DFT results

1. Zr2TiSe6 (zirconium titanium selenide) in C2/m, no. 12, freestanding sheet, 2-layer: DFT-LDA calculated band gap 0.0 eV
2. In4AsP2Sb in I-42m, no. 121: HSE calculated band gap 0.7 eV
3. MoWS4 (molybdenum tungsten sulfide) in Cm, no. 8, freestanding sheet, 3-layer: HSE06@PBE calculated band gap 1.5 eV; vs observed: MoWS4 (alloy, P63/mmc): optical gap 1.87 eV (1 layer, reflectance contrast at room temperature)
4. WMoTeS3, freestanding sheet: rSCAN calculated band gap 0.2 eV
5. Ga2PAs in P3m1, no. 156: HSE calculated band gap 1.5 eV; vs observed: Ga2PAs (alloy, F-43m): band gap 2.0 eV (300 K)
6. rock-salt NaBr in Fm-3m, no. 225: GGA-PBE calculated band gap 4.1 eV; vs observed: band gap 7.1 eV
7. PbO in Pmn21, sheet, 1 layer: DFT-LDA calculated band gap 2.2 eV; vs observed: bulk PbO (phase not stated): band gap 1.9 eV (298 K)
8. TiPdAlAs (titanium palladium aluminum arsenide) in Pmn21, no. 31, (100) facet, thickness t = 3.6 Å: DFT-LDA calculated band gap 0.0 eV